Within r2SCAN+U+rVV10, ilmenite CdTiO3 [R-3] is found to have a formation energy of -2.6 eV/atom. Experimentally, CdTiO3 (R-3) has a formation enthalpy of -1231 kJ/mol, or -2.551 eV/atom (298 K, Barin's thermochemical tables).
Hg$_{3}$Cd$_{8}$MoS$_{12}$ [P1] was studied in r2SCAN+rVV10, where its formation energy equals -0.5 eV/atom.